| crystal | space group | system | experiment | method | remark | result |
|---|---|---|---|---|---|---|
| GaAl$_{2}$N$_{3}$ | No. 186 | Si replacing Ga (Si$_{\mathrm{Ga}}$), with 25% silicon | - | PBEsol | doubtful | net spin moment of the cell 0.213 μB; largest spin moment on one atom 0.043 μB |
| ScAuGe | F-43m | (110) surface, 4.4 Å film | - | PBE | - | ionization potential 4.16 eV |
| MnSi$_{2}$ | No. 140 | - | - | PBE | - | lattice constant a 5.683 Å; lattice constant c 4.660 Å |
| Au$_{3}$In | No. 59 | - | volume 17.98 Å³/atom (diffraction) | PET-OMat-S (machine-learned potential) | - | volume 18.9 Å³/atom |
| Sc$_{2}$VN$_{3}$ | No. 164 | (10-10) face, 5.3 Å thick film | - | PBE | - | density of states within about 0.2 eV of the Fermi level 0.587 states/eV per atom |
| PbCdTe2 | R-3m | neutral Cd-on-Pb antisite, 28-atom cell, from the pure elements | - | PET-OMAD-S (machine-learned potential) | - | formation energy 0.29 eV |
| ordered Hf$_{0.5}$Ti$_{0.5}$Si$_{2}$ | No. 38 | - | - | r2SCAN | doubtful: it includes the strain energy of another functional's geometry | formation energy -0.54 eV/atom |
| AuIn$_{2}$ | No. 225 | (110) face, 6.9 Å thick film | - | LDA | doubtful: it includes the strain energy of another functional's geometry | surface energy 0.91 J/m2 |